Computed values

## ordered PtS0.5Se1.5 (010) (Cm, #8), 3.7 Å film
DFT (PBEsol) results
calculated smallest direct gap: 0.819 eV

## brucite-type H2ZnO2
r2SCAN+D3(BJ)-ATM results
calculated smallest direct gap: 3.431 eV

## Hf2ZrS2Se4 (Cm), sheet, 1 layer
rev-vdW-DF2 results
calculated smallest direct gap: 0.649 eV

## ordered As2S1.5Se1.5 (Cm, #8)
PBE0@PBE results
calculated smallest direct gap: 2.010 eV

## B2 N1 P1, (11-20) thin film, about 7 Å thick (on the ordered crystal's own axes), with As for the outermost P
HSE06@PBE results
calculated smallest direct gap: 1.797 eV

## ordered W0.5Mo0.5S2 (Pmmn, #59), 2D sheet, 3 layers
HSE06@PBE results
calculated smallest direct gap: 2.101 eV
experimental value: bulk W0.5Mo0.5S2 (alloy, P63/mmc): smallest direct gap = 1.92 eV (80 K, reflectance)

## Ca1 Hf1 O2 Te1 (100) (I4mm, #107), 7.6 Å film
r2SCAN meta-GGA results
calculated smallest direct gap: 1.663 eV

## ordered GeS0.5Se0.5 (P21/m, #11)
optB86b-vdW results
calculated smallest direct gap: 1.192 eV
experimental value: GeS0.5Se0.5 (alloy, Pnma): smallest direct gap = 1.38 eV (polarised absorption and photoreflectance)

## CaH2 (Fm-3m), (110) surface, 17.1 Å film
HSE06 hybrid DFT results
calculated smallest direct gap: 1.442 eV

## Cl3 Sc1 (R-3, #148), 2D sheet, 3 layers
HSE06 hybrid DFT results
calculated smallest direct gap: 5.413 eV

## As1 Ga1 In1 Sb1 (11-20) (P3m1, #156), 4.3 Å film
B3LYP results
calculated smallest direct gap: 2.476 eV

## ZrTiO4 (P2/c), (001) surface, 7.6 Å film
DFT (PBEsol) results
calculated smallest direct gap: 2.441 eV
experimental value: bulk ZrTiO4 (alloy, Pbcn): band gap = 3.65 eV (diffuse reflectance at room temperature)

## Ge1 O2 (100) (P43212, #96), 7.5 Å film
HSE06 hybrid DFT results
calculated smallest direct gap: 4.472 eV
experimental value: bulk Ge1 O2 (rutile, P42/mnm): band gap = 4.68 eV

## B1 Ga1 Sb2 (11-20) (R3m, #160), 4.0 Å film
WC results
calculated smallest direct gap: 1.136 eV

## ordered Ga0.5Al0.5N (100) (Pmn21, #31), 4.7 Å film
GLLB-SC results
calculated smallest direct gap: 3.876 eV

## ZrSeS2 (Pm)
HSE06@PBE results
calculated smallest direct gap: 1.862 eV

## beta-Si3N4 (P63/m)
HSE06@PBE results
calculated smallest direct gap: 6.034 eV
experimental value: Si3N4 (Fd-3m): band gap = 4.85 eV (powder, soft X-ray emission and absorption)

## Ge2 Se1 Sn2 Te3 (010) (Cm, #8), 8.6 Å film
DFT (PBE) results
calculated smallest direct gap: 0.702 eV

## S1 Se1 Sn1 (P63mc, #186), 2D sheet, 1 layer
LDA (VWN) results
calculated smallest direct gap: 1.289 eV

## In1 S1 (P63/mmc, #194), 2D sheet, 4 layers
HSE06@PBE results
calculated smallest direct gap: 1.805 eV
experimental value: bulk In1 S1 (β, orthorhombic): smallest direct gap = 2.58 eV

## Ca1 O4 S1 (110) (F-43m, #216), 6.0 Å film
HSE06@PBE results
calculated smallest direct gap: 6.878 eV

## Bi1 Sb1 (11-20) (R3m, #160), 4.5 Å film
HSE06@PBE results
remark: doubtful: the step to a band edge, which was taken from another method's bands, may not hold here
calculated smallest direct gap: 0.313 eV

## ordered Sn0.5Ge0.5Se (P21/m, #11), 2D sheet, 2 layers
SCAN results
calculated smallest direct gap: 1.322 eV

## Ga5P2As3 (Imm2), (100) surface, 7.9 Å film
DFT-LDA results
calculated smallest direct gap: 0.990 eV
experimental value: bulk GaAs0.6P0.4 (alloy, F-43m): band gap = 1.91 eV (300 K)

## CuPt-ordered GaP0.5As0.5 (11-20), 4.0 Å film
PBE+D3 results
calculated smallest direct gap: 1.943 eV
experimental value: GaP0.5As0.5 (alloy, F-43m): smallest direct gap = 2.04 eV (polycrystal, 1e+17 carriers per cm³, 300 K, electroreflectance)

## As1 Ga1 In1 P1 (11-20) (P3m1, #156), 8.3 Å film
HSE06@PBE results
calculated smallest direct gap: 1.964 eV

## ordered Cd0.8Hg0.2Te (100) (I-4, #82), 10.3 Å film
PBE0@PBE results
calculated smallest direct gap: 2.375 eV
experimental value: bulk Cd0.8Hg0.2Te (alloy, F-43m): band gap = 1.05 eV (300 K, optical transmission)

## Be1 Cl2 (P-3m1, #164), 2D sheet, 1 layer
HSE06 hybrid DFT results
calculated smallest direct gap: 7.784 eV

## As1 Ga3 P2 (P3m1, #156)
HSE06@PBE results
calculated smallest direct gap: 2.108 eV

## Ge1 Sb4 Se8 Sn1 (C2/m, #12), 2D sheet, 1 layer
HSE06 hybrid DFT results
calculated smallest direct gap: 1.073 eV

## ordered SrSe0.5S0.5 (110) (P4/mmm, #123), 15.5 Å film
HSE06@PBE results
calculated smallest direct gap: 3.390 eV

## hexagonal-diamond Ge
rSCAN results
remark: doubtful: the gap is so narrow that the bands may be crossed or inverted
calculated smallest direct gap: 0.050 eV